Computed values

Compound  Symmetry  System  measured  Method  Remark  Result
orthorhombic Ba₂AlAs  Amm2, No. 38  -  -  PBEsol  doubtful: it includes the strain energy of another functional's geometry  formation enthalpy -0.65 eV/atom
trigonal Ga₃PAsSb(112̄0) surface  P3m1, No. 156  8.1 Å film  -  SevenNet-l3i5 (machine-learned potential)  -  surface energy 0.48 J/m²
orthorhombic YNi₂Pt₃  Cmmm, No. 65  -  -  PET-OMat-S (machine-learned potential)  -  transverse elastic wave velocity in the polycrystal 2.223 km/s; Debye characteristic temperature from elastic data 291.7 K
PdPt2Co3O6  C2/m  (010) surface, 12.7 Å film  -  SevenNet-0 (machine-learned potential)  -  surface energy 0.66 J/m²
ScGe2SbS5  P3m1  sheet, 1 layer  -  rev-vdW-DF2  doubtful  E_vac − E_VBM 6.59 eV
tetragonal FeNi₂  I4/mmm, No. 139  -  -  PET-OMat-S (machine-learned potential)  -  volume 11.0 Å3/atom
hexagonal RbC₈ (rubidium graphite)  P6/mmm, No. 191  (101̄0) slab, 12.9 Å film  -  PBE  -  vacuum work function 2.88 eV
rhombohedral TaS₂ (tantalum disulfide)  R3̄m, No. 166  2D sheet, 3 layers  TaS2 (P63/mmc): work function 5.6 eV  r²SCAN+rVV10  -  vacuum work function 5.18 eV
rhombohedral ordered Cd₀.₅Hg₀.₅S₀.₅Te₀.₅(112̄0) surface  R3m, No. 160  8.9 Å film  -  HSE06+D3(BJ)-ATM  -  E_vac − E_VBM 5.92 eV
orthorhombic LiBC₅  Amm2, No. 38  -  -  PET-OMat-S (machine-learned potential)  -  bulk modulus 129 GPa
NaCdGa2  Fm-3m  -  -  MACE-MPA-0 (machine-learned potential)  -  G_Hill 9.09 GPa; polycrystalline Young's modulus (Hill) 24.99 GPa; elastic modulus C11 38.07 GPa; elastic modulus C12 30.53 GPa; elastic modulus C44 16.16 GPa; highest Γ-point phonon frequency of the simulation cell 180.1 cm-1
Mg6SnZnO8  C2/m  Al substituting for Mg (site 1 of 3), 8.33% Al  -  HSE03  doubtful  M_tot per cell 0.000 μ_B; maximum site-projected spin moment 0.000 μ_B
ScNbS2Se2  Pm  -  -  PBE+D3(BJ)  -  DOS near E_F (about ±0.4 eV) 0.227 states/eV per atom
orthorhombic MnFe₂Ni₃(110) surface  Pmmm, No. 47  8.1 Å film  -  r2SCAN  -  calculated band-gap energy 0.00 eV
NaPb2LaTi4O12  P-42m  -  -  PBE  -  formation enthalpy -2.67 eV/atom
NbFeSb  F-43m  (110) surface, 8.4 Å film  -  PBEsol+U  doubtful: it includes the strain energy of another functional's geometry  surface energy 2.17 J/m²